With MS0, we obtain for Tl2PdF3Br [Amm2] (shear strain of +4.5% between the [001] and [100] directions) a strain energy per atom of 0.760 meV atom⁻¹ and a shearing stress of 0.235 GPa.

With HSE06, we obtain for sodium lithium zinc sulfide (NaLiZnS2) [I-4m2] a calculated smallest valence-to-conduction band gap at the same k-point of 3.195 eV. In the lab, NaLiZnS2 (alloy, P-3m1) shows a band gap of 3.41 eV (UV-Vis transmission).

Calculations on sodium silver thallium sulfide (Na2AgTl3S6) [C2/m] with HSE06 yield a min. Na–1NN distance of 2.841 Å and a first-shell Na bond distance (max.) of 2.938 Å.

With r2SCAN, we obtain for beta-NaFeO2-type ZnGeN2 (uniaxial strain ε = +2% along [001]) a mean atomic volume of 11.5 Å³/atom. Measurements on unstrained ZnGeN2 (Pna21) find a volume of 11.40 Å³/atom (diffraction).

Calculations on intermetallic LaNiAl [C2/m] with r2SCAN yield a min. Ni–1NN distance of 2.469 Å and a first-shell Ni bond distance (max.) of 2.804 Å.

Calculations on L12 CoPt3 with PBEsol+SOC yield a N(E) within ~0.2 eV of E_F of 1.441 states/eV per atom, a highest spin magnetic moment among all atomic sites of 1.902 μB and a largest orbital moment magnitude on any atom of 0.066 μB. As measured, it has an ordered moment of 1.64 μB (L1_2 ordered, for Co, bulk, chemically ordered, polarized neutron scattering).

Calculations on intermetallic Ni3AgCu2Au2 [R3m] with EAM (force field) yield a mean atomic volume of 13.6 Å³/atom.

With EAM (force field), we obtain for intermetallic Ni8AgAu [P2/m] (remark: without LO-TO splitting) a highest-frequency Γ mode without LO–TO splitting of 289 1/cm.

Calculations on aluminum lithium silver oxide (Al2LiAgO4) [P-6m2] with AK13 yield a mean electronic dielectric constant ε_∞ of 3.667, a long-wavelength index of refraction (isotropic average) of 1.915 and a birefringence (n_e − n_o) of -0.176.

With HSEsol, we obtain for C7H8O2Te [P-1] (uniaxial strain ε = -0.75% along [010]) a calculated smallest valence-to-conduction band gap at the same k-point of 2.949 eV.

Calculations on lanthanum antimonide (La2Sb) [I4/mmm] ((001)-plane biaxial strain: +3.6%, cell clamped out of plane) with SCAN yield a N(E) within ~0.2 eV of E_F of 1.299 states/eV per atom.

Calculations on intermetallic Ti3Ni4 [I4/mmm] with PET-OMat-S (machine-learned potential) yield a mean atomic volume of 13.1 Å³/atom. In the lab, Ti3Ni4 (R-3) shows a volume of 13.23 Å³/atom (diffraction).

Calculations on TiNiAl4 [P-1] with MEAM (force field) yield an isotropic aggregate V_S of 3.347 km s⁻¹ and a Θ_D (elastic) of 450.5 K.

Calculations on C6H10Cl4N4Pt [P-1] (pressure: 2 GPa) with HSE06+D3 yield a cell parameter a of 6.851 Å, a b of 6.812 Å, a lattice constant c of 7.065 Å, a volumetric mass density of 2.775 g/cm^3, an avg. NN distance r_NN of 1.269 Å and a min. Cl–1NN distance of 2.055 Å. As measured, C6H10Cl4N4Pt (P-1) has a = 7.022 Å (293 K, powder X-ray diffraction, on the paper's own axes).

With PET-OMat-S (machine-learned potential), we obtain for silver copper titanium sulfide (Ag2Cu2TiS4) [I-42m] a mean atomic volume of 20.2 Å³/atom.

With PBEsol, we obtain for BaSrCuP2 [Cmc21] (+1% biaxial strain in the (001) plane) a mean atomic volume of 26.5 Å³/atom.